First-principles data

Formula & Space group & System & Functional & Remark & Result & lab value \\
\hline
InGaAlSb₃ & Imm2 & +2% biaxial strain in the (100) plane & PET-OMat-S (machine-learned potential) & - & E(ε) − E(0) 6.679 meV per atom; average in-plane stress (σ_xx + σ_yy)/2 (tensile > 0) 1.641 GPa & - \\
Ag₅NiSn₂ & Pm & -0.5% biaxial strain in the (100) plane & PBEsol & - & calculated energy gap 0.0 eV & - \\
La₂LuAl₃O₉ & Cmmm & - & PBEsol & - & calculated energy gap 3.2 eV & - \\
antifluorite Mg₂Ge & - & on the lattice of Mg2Si & PET-OMAD-S (machine-learned potential) & - & Hill-averaged shear modulus G_H 37.85 GPa; Young's modulus E in the Hill approximation 91.74 GPa; elastic modulus C11 103.0 GPa; elastic modulus C12 28.07 GPa; elastic modulus C44 38.11 GPa; Hill-averaged Poisson ratio 0.212 & unstrained Mg2Ge (Fm-3m): shear modulus = 46.8 GPa (Voigt average from measured stiffnesses), C11 = 118 GPa (single crystal, 298 K, adiabatic), C12 = 23 GPa (single crystal, 298 K, adiabatic), C44 = 46.5 GPa (sound velocities) \\
Ni₃CoAl₆ & P3m1 & on the lattice of Ru3CoAl6 & r²SCAN & - & calculated energy gap 0.0 eV & - \\
TaNbCN & P31m & - & PBEsol & - & lattice constant a 5.156 angstrom; unit-cell parameter c 5.709 angstrom; mass density 11.37 g/cm³; ⟨d_NN⟩ 2.230 angstrom & - \\
TiSi₂O₆ & C222 & +1% biaxial strain in the (001) plane & LDA & - & calculated E_g^dir 4.288 eV & - \\
α-GeTe & - & +1.5% biaxial strain in the (0001) plane & PET-OMat-S (machine-learned potential) & without LO-TO splitting & highest-frequency Γ mode without LO–TO splitting 141 cm-1 & unstrained GeTe (rhombohedral, R3m): highest zone-centre phonon = 123 cm⁻¹ (A1 mode, Raman) \\
FeSbS2Te2 & P-6m2 & - & rev-vdW-DF2 & - & heat of formation 0.0 eV per atom & - \\
fct FePt & - & - & SevenNet-l3i5 (machine-learned potential) & - & cell volume per atom 14 Å³ per atom & volume = 13.70 Å³/atom (diffraction) \\
Hf₂ZrNbO₈ & P-4m2 & +2.4% biaxial strain in the (001) plane & PBE & doubtful: the average over energy may be far from the value at the Fermi level itself, and can even change the other way & electronic DOS in a window of about ±0.4 eV centered on the Fermi energy 0.252 states/eV per atom & - \\
fcc Al & - & - & rSCAN & doubtful & average band velocity magnitude at E_F 14.83 10⁵ m/s & - \\